Calculated properties

1. cubic PbSn<sub>3</sub>S<sub>4</sub> in Pm-3m, No. 221, using the Sn<sub>3</sub>PbSe<sub>4</sub> cell parameters: WC theoretical band-gap energy 0.00 eV
2. cubic PbOs in P2<sub>1</sub>3, No. 198: HSE (remark: doubtful: the step to a band edge, which was taken from another method's bands, may not hold here) theoretical band-gap energy 0.46 eV
3. L12 Ga<sub>3</sub>Sc in Pm-3m, No. 221: AM05 theoretical band-gap energy 0.00 eV; vs experimental value: band gap 0 eV (a metal, no gap)
4. monoclinic Ti<sub>2</sub>ZrPb<sub>3</sub>O<sub>9</sub> in Pm, No. 6, under biaxial strain of +2.25% in the (001) plane, other dimensions fixed: revPBE theoretical band-gap energy 2.09 eV
5. zinc-blende cadmium(II) selenide: GW (G0W0 from PBE) theoretical band-gap energy 1.27 eV; vs experimental value: band gap 1.7 eV (sphalerite, 300 K, direct)
6. orthorhombic GaBiS<sub>2</sub>Te in Imm2, No. 44: GGA-PBEsol theoretical band-gap energy 0.70 eV
7. 1T-HfS2 in P-3m1, +2.25% shear strain between [1-100] and [0001]: PBE0 theoretical band-gap energy 2.47 eV; vs experimental value: unstrained HfS2 (P-3m1): band gap 1.9 eV
8. orthorhombic Ga<sub>2</sub>Sc<sub>2</sub>YN<sub>5</sub> in Imm2, No. 44, using the YSc<sub>2</sub>In<sub>2</sub>N<sub>5</sub> cell parameters: GGA-PBEsol theoretical band-gap energy 0.76 eV
9. cubic InNiPtMn in F-43m, No. 216: GGA-PBE theoretical band-gap energy 0.00 eV
10. NaCl-type gallium mononitride: HSE06@PBE theoretical band-gap energy 1.40 eV; vs experimental value: GaN (wurtzite, P63mc): band gap 3.44 eV (300 K)
11. orthorhombic ordered Hf<sub>0.25</sub>Ti<sub>0.75</sub>O<sub>2</sub> in Cmmm, No. 65, ε<sub>biax</sub> = +1.5% in the (010) plane: GGA-PBEsol theoretical band-gap energy 1.89 eV
12. rhombohedral CrAgSeTe in R3m, No. 160, at p = 2 GPa: GGA-PBEsol theoretical band-gap energy 0.00 eV
13. orthorhombic ordered In<sub>0.5</sub>Al<sub>0.5</sub>As<sub>0.5</sub>Sb<sub>0.5</sub> in Pmm2, No. 25: HSE06+D3(BJ) theoretical band-gap energy 0.89 eV
14. rhombohedral Ta<sub>2</sub>AgLiO<sub>6</sub> in R3, No. 146, ε<sub>biax</sub> = -1% in the (0001) plane: GGA-PBE theoretical band-gap energy 2.35 eV
15. tetragonal ordered Sn<sub>0.5</sub>Ge<sub>0.25</sub>Si<sub>0.25</sub> in P-4m2, No. 115: HSE06+D3(BJ) (remark: doubtful: the step to a band edge, which was taken from another method's bands, may not hold here) theoretical band-gap energy 0.59 eV
16. rhombohedral FeBi<sub>2</sub>ScO<sub>6</sub> in R3, No. 146: LDA+U (remark: not the ground state) theoretical band-gap energy 2.12 eV
17. tetragonal IrLaSi<sub>3</sub> in I4mm, No. 107, ε<sub>biax</sub> = -1.5% in the (110) plane: r²SCAN theoretical band-gap energy 0.00 eV; vs experimental value: unstrained IrLaSi3 (I4mm): band gap 0 eV (a metal, no gap)
18. orthorhombic PbSi<sub>2</sub>C<sub>3</sub> in Imm2, No. 44: GGA-PBE theoretical band-gap energy 0.80 eV
19. Ga3AlP2Bi2 in Amm2: LAK theoretical band-gap energy 0.00 eV
20. MgZn3Te4 in P63mc, on the lattice of Zn3CdTe4: HSE06@PBE theoretical band-gap energy 2.28 eV; vs experimental value: unstrained MgZn3Te4 (alloy, F-43m): band gap 2.4 eV (UV-vis-NIR transmittance)
21. orthorhombic AlB<sub>2</sub>N<sub>3</sub> in Amm2, No. 38: HSE06@PBE theoretical band-gap energy 3.92 eV
22. orthorhombic GaIn<sub>2</sub>AsSb<sub>2</sub> in Pmn2<sub>1</sub>, No. 31, +1.2% [100] uniaxial strain: r2SCANh (remark: doubtful) theoretical band-gap energy 0.40 eV
23. tetragonal NbBiSr<sub>2</sub>O<sub>6</sub> in I4/m, No. 87, at p = 5 GPa: DFT-LDA theoretical band-gap energy 2.05 eV
24. trigonal In<sub>6</sub>P<sub>2</sub>As<sub>3</sub>Sb in P3m1, No. 156, ε<sub>biax</sub> = +3% in the (0001) plane: r²SCAN theoretical band-gap energy 0.00 eV
25. BN in F-43m: MS2 theoretical band-gap energy 4.96 eV; vs experimental value: band gap 6.0 eV (cubic (zincblende), indirect)
26. monoclinic Cd<sub>3</sub>S<sub>2</sub>Se in C2/m, No. 12, under biaxial strain of -3.6% in the (001) plane, other dimensions fixed: GGA-PBEsol theoretical band-gap energy 0.00 eV
27. pyrochlore Zr<sub>2</sub>Lu<sub>2</sub>O<sub>7</sub> in Fd-3m, No. 227: HSE theoretical band-gap energy 3.87 eV
28. tetragonal TiCdTl<sub>2</sub>Te<sub>4</sub> in I-42m, No. 121: GLLB-SC theoretical band-gap energy 1.89 eV
29. monoclinic ordered Sc<sub>0.625</sub>Al<sub>0.375</sub>N in Pm, No. 6, under biaxial strain of -2.4% in the (001) plane, other dimensions fixed: vdW-DF-C09 theoretical band-gap energy 0.32 eV
30. α-selenium(I) bromide, at p = 6 GPa: HSE06@PBE theoretical band-gap energy 0.92 eV
31. HfZr4CN4 in Imm2: SCAN theoretical band-gap energy 0.00 eV
32. epsilon-SnAg<sub>3</sub> in Pmmn, No. 59, under biaxial strain of +2.4% in the (010) plane, other dimensions fixed: PBE+SOC theoretical band-gap energy 0.00 eV; vs experimental value: unstrained SnAg3 (Pmmn): band gap 0 eV (a metal, no gap)